| crystal | symmetry | functional | volume [Å³/atom] | lab value |
|---|---|---|---|---|
| Ta3C2As2 | R-3m | r2SCAN | 14.3 | - |
| Ag2CdSiSeS3 | Cm | HSE06 | 23.3 | - |
| Ta3Al3C | Fd-3m | r2SCAN | 14.4 | - |
| KGa3O5 | Pna21 | r2SCAN | 14.3 | - |
| Cd3Zn7Al4Se15 | P1 | r²SCANh | 24.6 | - |
| La6Sc4Al5BO24 | I-4c2 | HSE06 | 12.5 | - |
| NaLi2Al3Sb2Te2Br2 | P-4m2 | r²SCAN+rVV10 | 29.3 | - |
| Cd2(PO4)F | Pnnm | HSE06 | 15.1 | - |
| ordered Hg0.25Cd0.75Te2 | R-3 | r²SCAN+rVV10 | 30.9 | - |
| Nb2AgC | P-3m1 | r2SCAN | 15.2 | - |
| Ti9Ta11Sn2Ge6C16 | R-3m | PBEsol | 12.7 | - |
| SmTiO2N | Pmc21 | r2SCAN | 11.8 | - |
| RhCu7Al6 | R-3m | r2SCAN | 12.7 | - |
| TiMoC2 | P63/mmc | r2SCAN | 10.1 | - |
| Hg2GeSiP4 | I-42m | r²SCAN+rVV10 | 21.6 | - |
| VAsO4 | P213 | r2SCAN | 14.7 | - |
| ScRu2Al | Fm-3m | r2SCAN | 14.7 | - |
| Mn2Co2GeSi | P21/m | r2SCAN | 12.5 | - |
| Pd3Pt3GeSb2 | P-62m | LDA | 16.3 | - |
| MoO3 (molybdic anhydride) | C2/c | r2SCAN | 14.9 | MoO3 (Pnma): volume = 12.68 Å³/atom (diffraction) |
| Cs20IrAs3S16F8 | C2 | r2SCAN | 35.9 | - |
| CaBe2N2 | I4/mcm | r2SCAN | 10.5 | volume = 10.64 Å³/atom (diffraction) |
| AgHg2AlO4 | P2/c | PBEsol | 15.5 | - |
| Na4W11Si18 | P4/nmm | r²SCAN+rVV10 | 15.7 | - |
| LiGdCd10O8S4 | P1 | r2SCAN | 17.9 | - |
| MgGeTeO6 | P42nm | r²SCAN+rVV10 | 10.2 | - |
| Zr3Ni3InSb2 | Imm2 | r2SCAN | 19.0 | - |
| MnCo2Si2 | P-3m1 | r2SCAN | 12.2 | - |
| Zr16Te31 | P3m1 | r2SCAN | 33.4 | - |
| Ti8O15 | C2/m | r2SCAN | 12.2 | Ti8O15 (P-1): volume = 10.52 Å³/atom (diffraction) |
| MnGeF8 | C2/m | r²SCAN+rVV10 | 11.3 | - |
| BiPdTe | P63/mmc | r²SCAN+rVV10 | 24.8 | - |